DFT results

Crystal, Space group, System, Theory, Remark, Average volume per atom [Å^3/atom], experimental value
ordered Mg0.4Hg0.4Zn0.2Te, I-4m2, -, OFR2, -, 32.6, -
Mg4Co, Ibam, -, PET-OMat-S (machine-learned potential), -, 19.9, -
C10H7N3, P-1, +1.2% biaxial strain in the (010) plane, rVV10, -, 10.1, "unstrained C10H7N3 (P-1): volume = 10.36 Å³/atom (114 K, diffraction)"
AgInSe2, R3m, -, MACE-MPA-0 (machine-learned potential), -, 29.2, AgInSe2 (I-42d): volume = 27.27 Å³/atom (diffraction)
ordered Ge0.5Sn0.5O2, C2, P = 7.5 GPa, PET-MAD-S 1.6 (machine-learned potential), -, 13.3, -
Zr5W3, P4/mmm, -, SevenNet-l3i5 (machine-learned potential), doubtful: it relaxed to a cell whose proportions differ from the given one's by over 8%, 20.3, -
Ba3BiO, Pm-3m, +2% equibiaxial strain in (111), PBEsol, -, 31.7, -
Ag2MgGeSe2Te2, P1, -, PBEsol, -, 28.3, -